Simulation summary

compound & symmetry & case & theory & remark & result & expt. \\
\hline
ordered Ga0.25Al0.75N & No. 156 & (11-20) slab, film 7.9 angstroms in thickness & PBE+D3 & - & ionization potential 5.70 eV & - \\
CoNiSi2 & No. 4 & (001) slab, film 13.3 angstroms in thickness & PW91 & - & density of states within about 0.2 eV of the Fermi level 0.472 states/eV per atom & - \\
Ga6N5P & P3m1 & neutral Ga vacancy (site 6 of 6), 36-atom cell & DFT-PBEsol & - & density of states within about 0.4 eV of the Fermi level 0.199 states/eV per atom & - \\
MgZnS2 & Cm & - & DFT-PBEsol & - & highest zone-centre vibration of the computed cell 360.2 cm⁻¹; energy of mixing from ZnS and MgS in the P63mc structure 9.725 meV/atom & - \\
TiS & No. 187 & (11-20) slab, film 8.2 angstroms in thickness & optB88-vdW & - & density of states within about 0.2 eV of the Fermi level 0.832 states/eV per atom & - \\
ordered Ge0.25Si0.75 & No. 6 & - & DFT-r2SCAN & - & lattice constant a 6.722 Å; lattice constant b 3.884 Å; lattice constant c 9.507 Å & - \\
Li4Al3GaO8 & C2 & - & DFT-PBE & - & mean electron mass 0.47 electron masses & - \\
Ti2AuCu & No. 99 & (110) slab, film 9.0 angstroms in thickness & DFT-PBE & - & density of states within about 0.2 eV of the Fermi level 0.837 states/eV per atom & - \\
ordered Ta0.5Nb0.5C & No. 166 & (11-20) slab, film 9.4 angstroms in thickness & DFT-PBEsol & doubtful & density of states within about 0.2 eV of the Fermi level 0.388 states/eV per atom & - \\
In2O3 & No. 12 & (100) slab, film 6.4 angstroms in thickness & DFT (LDA) & - & electron affinity 5.87 eV & In2O3 (Ia-3): electron affinity = 4.45 eV \\
Sb4Se3Te3 & C2/m & sheet, 2 layers & MACE-MPA-0+D3(BJ) (machine-learned potential) & - & cleavage energy 0.44 J/m² & - \\
Si2CGe & No. 156 & (11-20) slab, film 5.2 angstroms in thickness & DFT-PBE & - & density of states within about 0.2 eV of the Fermi level 0.254 states/eV per atom & - \\
L12 MnPt3 & Pm-3m & (111) surface, 20.1 Å film & DFT-r2SCAN & - & work function 5.17 eV & - \\
SnGeSi4O12 & No. 21 & - & DFT-PBEsol & - & mean distance from Sn to its 4 nearest neighbours 1.922 Å & - \\
stibnite Sb2S3 & Pnma & sheet, 1 layer & HSE06@PBE & - & calculated smallest direct gap 2.144 eV & bulk Sb2S3 (Pnma): smallest direct gap = 1.72 eV (single crystal, optical absorption) \\
SrNb3O6 & No. 160 & yttrium incorporated on the strontium sublattice (YSr), sublattice concentration 1/7 & DFT-PBE & - & density of states within about 0.4 eV of the Fermi level 0.441 states/eV per atom & - \\
BaPbSn2O6 & No. 225 & - & MACE-MPA-0 (machine-learned potential) & - & shear modulus (Hill average) 79.34 GPa; Young's modulus (Hill average) 197.0 GPa; highest zone-centre vibration of the computed cell 690.5 cm⁻¹ & - \\
GaAl5As2P4 & No. 8 & - & DFT (LDA) & doubtful: it includes the strain energy of another functional's geometry & energy of mixing from GaAl5As6 and GaAl5P6 in the C2/m structure 6.069 meV/atom & - \\
α-Rh2O3 & - & (0001) slab, film 6.9 angstroms in thickness & DFT (LDA) & - & electron affinity 4.98 eV & - \\
ordered Ta0.5Nb0.5Ru3 & No. 12 & neutral tantalum vacancy defect (VTa), 32-atom host supercell, chemical potentials taken from the elemental phases & r2SCAN+SOC & doubtful: it includes the strain energy of another functional's geometry & defect formation energy 3.89 eV & - \\
ordered HfS0.5Se0.5Te & No. 8 & neutral interstitial tellurium (Te_{i}), 36-atom host supercell, chemical potentials taken from the elemental phases & DFT (LDA) & doubtful: it includes the strain energy of another functional's geometry & defect formation energy 1.84 eV & - \\
Cs2TeCl6 & Fm-3m & (111) surface, 17.4 Å film & HSE06@PBE & - & calculated smallest direct gap 3.339 eV & - \\
NbRu2Al & No. 225 & - & DFT-PBE & - & lattice constant a 6.182 Å; density 9.052 g/cm³; mean distance to the nearest neighbour 2.677 Å; shortest distance between two atoms 2.677 Å & a = 6.15 Å (295 K, powder X-ray diffraction) \\
Nb6AlSn & No. 200 & - & rVV10 & doubtful: it includes the strain energy of another functional's geometry & energy of formation -0.14 eV per atom & - \\
ordered In0.5Al0.5N & No. 166 & neutral oxygen interstitial defect (O_{i}), biaxially strained by -0.5% in the (0001) plane (ordered-cell indices), supercell of 28 atoms, chemical potentials of the pure elements & DFT-PBEsol & doubtful & defect formation energy 0.82 eV & - \\
BiSbTe3 & - & tin incorporated on the antimony sublattice (SnSb) in a sheet, sublattice concentration 1/4 & PW91 & doubtful: the moment doesn't fit the electron count, so bands are partly filled on this k-mesh & calculated widest gap near the Fermi level 0.547 eV; calculated gap between filled and empty levels 0.000 eV & - \\
wurtzite BeO & P63mc & neutral Be vacancy, under +2.4% of biaxial strain in the (0001) plane, 36-atom cell & DFT-PBE & - & net spin moment of the cell 2 μB; largest spin moment on one atom 0.333 μB & - \\
AlPS2Se2 & No. 81 & neutral phosphorus vacancy defect (VP), 24-atom simulation cell & PBE+D3(BJ) & doubtful & net spin moment of the cell 0.483 μB; largest spin moment on one atom 0.061 μB & - \\
ordered Hf0.25Zr0.75O2 & No. 25 & neutral oxygen vacancy defect (VO) (site 1 of 6), 24-atom simulation cell & HSE06@PBE & - & calculated widest gap near the Fermi level 3.536 eV; calculated gap between filled and empty levels 1.852 eV & - \\
Cu3AgSO & R3m & - & MACE-MPA-0 (machine-learned potential) & doubtful: it relaxed to a cell whose proportions differ from the given one's by over 8% & energy of formation -0.26 eV per atom & - \\
r-BN & - & two-dimensional structure, 2 monolayers & vdW-DF2 & doubtful & electron affinity 1.48 eV & BN (cubic, F-43m): electron affinity = -0.3 eV \\
ordered Cd0.8Zn0.2Te & No. 160 & (11-20) slab, film 9.1 angstroms in thickness & optB88-vdW & - & ionization potential 5.40 eV & - \\